First-principles data

Pt3Zn3Ge2 (Pm) (-1.6% biaxial strain in the (001) plane) was studied in PBEsol, where its average DOS within approximately ±0.2 eV of the Fermi level equals 0.313 states/eV per atom, its elastic strain energy equals 2.503 meV per atom and its mean in-plane stress (negative in compression) equals -1.669 GPa.
HfTe₂ (P-3m1, trigonal) was studied in PBE+D3(BJ), where its average DOS within approximately ±0.2 eV of the Fermi level equals 0.295 states/eV per atom, its ħω_p (directional average) equals 2.785 eV, its free-carrier plasma energy in the ab plane equals 3.170 eV, its c-axis Drude plasma frequency equals 1.779 eV, its orientationally averaged ρλ figure of merit equals 35.63 10⁻¹⁶ Ω m² and its ρ0λ within the basal plane equals 27.48 10⁻¹⁶ Ω m².
Te (Pm-3m, cubic) (+1% biaxial strain in the (001) plane) was studied in LDA, where its average DOS within approximately ±0.2 eV of the Fermi level equals 0.554 states/eV per atom, its average electron speed at the Fermi level equals 15.71 10⁵ m/s and its mean in-plane stress (negative in compression) equals 1.189 GPa.
Within PBEsol, Ta₂Co₁₂P₇ (P-6, hexagonal) is found to have an average DOS within approximately ±0.4 eV of the Fermi level of 0.856 states/eV per atom and a max. atomic spin moment ms of 0.498 μB.
Within GFN1-xTB (tight binding), W₃VS₈ (Imm2, orthorhombic) is found to have an average DOS within approximately ±0.4 eV of the Fermi level of 0.382 states/eV per atom.
Within MACE-MPA-0+D3(BJ) (machine-learned potential), WMoSTe₂Se (Pmn2₁, orthorhombic) (+3.6% biaxial strain in the (010) plane, other dimensions held) is found to have an elastic strain energy of 30.92 meV per atom and a mean in-plane stress (negative in compression) of 6.055 GPa.
Within PBEsol, Zn₂Ga₃AlO₈ (R-3m, rhombohedral) is found to have a volume of 10.2 A^3/atom.
MnFeCo₆ (P4/mmm, tetragonal) was studied in PBE (remark: doubtful: it includes the strain energy of another functional's geometry), where its enthalpy of formation equals 0.06 eV per atom.
Within MS2, rhombohedral BiFeO3 (R3c) (remark: not the ground state) is found to have an average DOS within approximately ±0.2 eV of the Fermi level of 0.599 states/eV per atom, a spin polarization around the Fermi energy of -99.99 % and a max. atomic spin moment ms of 0.778 μB. Experiment gives it an ordered moment of 3.8 μB (for Fe, approximate).
A 2D sheet of Sb₂SeTe₂ (+1.5% biaxial strain in its plane) was studied in LDA, where its elastic strain energy equals 3.383 meV per atom and its average in-plane stress σ2D (+ tensile, − compressive) equals 1.216 N/m.
HfTiN₂ (Pmmn, orthorhombic) (on the lattice of HfZrN2) was studied in PBE, where its average distance from each atom to its closest neighbor equals 2.277 Å and its mean bond length between the Ti site and its 6 nearest neighbours equals 2.271 Å.
Within PBEsol, Fe2CoPd (Pmmm) is found to have a lattice parameter along the a axis of 2.713 Å, a lattice parameter b of 5.661 Å, a length of lattice vector c of 9.499 Å, a ρ of 9.459 g cm⁻³, an average distance from each atom to its closest neighbor of 2.445 Å and a shortest center-to-vertex distance in the Co coordination polyhedron of 2.450 Å.
orthorhombic tridymite (SiO₂) (C222₁, orthorhombic) (+1% uniaxial strain along [001]) was studied in PBE, where its volume equals 15.9 A^3/atom. Measurements on unstrained SiO2 (C2221) find a volume of 15.08 Å³/atom (diffraction).
Fe₂PtPd (Cmmm, orthorhombic) (at 8 GPa) was studied in PBEsol, where its volume equals 12.9 A^3/atom.
Within PBEsol, SiC (I-4m2, tetragonal) (+2% biaxial strain in the (001) plane) is found to have a calculated Eg of 0.00 eV. Experimentally, unstrained SiC (6H) has a band gap of 3.0 eV (indirect, approximate).
AuAsO₂ (R-3m, rhombohedral) was studied in PBEsol (remark: doubtful), where its enthalpy of formation equals -0.45 eV per atom.
Within PBEsol, Nb₂CN (Fd-3m, cubic) is found to have a volume of 10.8 A^3/atom.
BaHfO₂S (P4/mmm, tetragonal) was studied in PBEsol, where its me* equals 0.38 m_0.
Within vdW-DF-cx, MoSTe (R3m, rhombohedral) (+2.4% biaxial strain in the (0001) plane) (remark: without LO-TO splitting) is found to have a top zone-centre optical mode of 396 cm-1.
Within rigid-ion Morse (force field), Sn₃GeO₈ (C2/m, monoclinic) (-1.5% uniaxial strain along [100]) is found to have a volume of 11.2 A^3/atom.
Within PBEsol, GaIn₆P₇ (R3m, rhombohedral) is found to have a me* of 0.06 m_0.
Within PBE+D3(BJ), Ga₂SeS (R3m, rhombohedral) (+2.25% shear strain between [1-100] and [0001]) (remark: doubtful) is found to have a relative permittivity εr (electronic contribution, averaged over directions) of 7.264 and a n_avg (long-wavelength limit, mean over directions) of 2.695. In experiments on unstrained Ga2SeS (alloy, P63/mmc), the electronic permittivity is 6.21 (single-oscillator fit of optical refractive index).
CdZn₂S₃ (P3m1, trigonal) was studied in HSE06@PBE, where its calculated Eg equals 2.37 eV.
A 2D sheet of GaS was studied in r²SCAN, where its electron affinity (EA) equals 3.47 eV.